First-principles data

YSc4N5 (C2/m) / DFT (PBE) / shortest interatomic contact 2.206 Å
CoNi3Al4 (Im-3m, cubic), B_Al defect, on 1 of 16 sublattice sites / DFT (PBEsol) / electronic density of states near the Fermi level (within about 0.4 eV) 0.556 states/eV per atom
HfO2 (P-3m1), sheet, 3 layers / HSE06@PBE / electron affinity (EA) 2.61 eV; vs lab value: HfO2 (phase not stated): electron affinity 2.5 eV
YMn6Sn3SiGe2 (P-6m2) / DFT (r2SCAN) / magnetic moment per atom 1.07 μ_B/atom
CaO (quicklime), (110) facet, 13.7 Å thick layer / WC (remark: doubtful: it includes the strain energy of another functional's geometry) / specific surface energy 1.55 J m-2; vs lab value: CaO (Fm-3m): mean surface energy 1.31 J/m² (heat of solution)
Ge3Si2C (P3m1), Bi substituting for Ge (next to 3 Ge and 1 Si), 1 in 12 / DFT (r2SCAN) / energy of substitution 2.00 eV
ordered Mg0.5Zn0.5H2O2 (P2/m, monoclinic), isolated sheet, 1 ML / PBE+D3(BJ) / electron affinity (EA) 1.40 eV
zinc-blende titanium monocarbide (F-43m, cubic), (110) facet, 14.9 Å thick layer / hybrid DFT (HSE06) / ionization potential (IP) 3.91 eV
theta-tantalum mononitride (P-6m2, hexagonal), (11-20) facet, 10.2 Å thick layer / DFT (PBEsol) / electronic density of states near the Fermi level (within about 0.2 eV) 0.421 states/eV per atom
ordered Hf0.75Zr0.25Te0.75S0.5Se0.75 (Cm, monoclinic) / r2SCAN+D3(BJ) / mean interatomic distance between sulfur and its 3 nearest neighbouring atoms 2.546 Å / mean interatomic distance between tellurium and its 3 nearest neighbouring atoms 2.881 Å
Co3Se4, (001) film, about 11 Å thick, with S for the outermost Se / DFT (PBEsol) / mean distance to the closest neighbouring atom 2.211 Å / distance between the outermost atomic planes 9.519 Å / substituent–host nearest-neighbor distance in the film 2.074 Å
diamond-cubic Ge (Fd-3m) / GFN1-xTB (tight binding) / electronic density of states near the Fermi level (within about 0.4 eV) 0.060 states/eV per atom / G_VRH 33.70 GPa / polycrystalline Young's modulus (Hill) 87.04 GPa / second-order elastic constant C11 104.9 GPa / second-order elastic constant C12 51.75 GPa / second-order elastic constant C44 39.52 GPa; vs lab value: shear modulus 56.4 GPa (isotropic-solid value), Young's modulus 129 GPa, C11 129 GPa (diamond), C12 48.3 GPa (diamond, 300 K), C44 68.3 GPa (single crystal, 300 K)
TiHfCN (R3m, rhombohedral), V_N^{×} defect (next to 3 Hf and 3 Ti), 32-atom simulation cell, with respect to the elemental phases / PET-OMat-S (machine-learned potential) / formation energy 3.35 eV
FeCo3PtNi3 (Pmm2, orthorhombic) / DFT (PBEsol) / electronic density of states near the Fermi level (within about 0.4 eV) 1.138 states/eV per atom / spin polarization ratio near the Fermi energy -52.56 % / highest spin magnetic moment among all atomic sites 2.697 μB
Cu2SnS3 (Cc) / DFT (PBEsol) / cell parameter a 6.605 Å / b lattice parameter 11.44 Å / c-axis length 6.631 Å / crystallographic density D_x 4.817 g/cm^3 / mean distance to the closest neighbouring atom 2.299 Å / conventional-cell β 109.7 °; vs lab value: a = 6.653, b = 11.537, c = 6.665 Å (single crystal, single-crystal X-ray diffraction, on the paper's own axes), density 4.708 g/cm³ (monoclinic, single crystal, X-ray density)
alpha-HGaO2 (Pnma, orthorhombic), (010) facet, 4.5 Å thick layer / DFT (PBEsol) / slab thickness between the outermost nuclei 5.316 Å / shortest interatomic contact 1.004 Å